We ran PBE on the ordered PbS₀.₅Se₀.₅(112̄0) surface in R3̄m (film thickness 8.5 Å) and found that its calculated electronic band gap is 1.3 eV. In the lab, bulk PbS0.5Se0.5 (alloy, Fm-3m) shows a band gap of 0.33 eV (300 K).

When the LaSO(110) surface in Cmce (film thickness 5.4 Å) is calculated with PBE0@PBE, the calculated electronic band gap is 4.1 eV. In experiments on bulk LaSO (Cmce), the band gap is 2.56 eV (powder, diffuse reflectance).

When an atomically thin sheet of 4H-SnS₂ (2 layers thick) is calculated with r²SCAN+D3(BJ), the calculated electronic band gap is 1.8 eV. Measurements on bulk SnS2 (4-layer polytype, P63mc) find a band gap of 2.22 eV (optical absorption).

We ran PW91 on iron pyrite (FeS₂) and found that its calculated electronic band gap is 0.3 eV.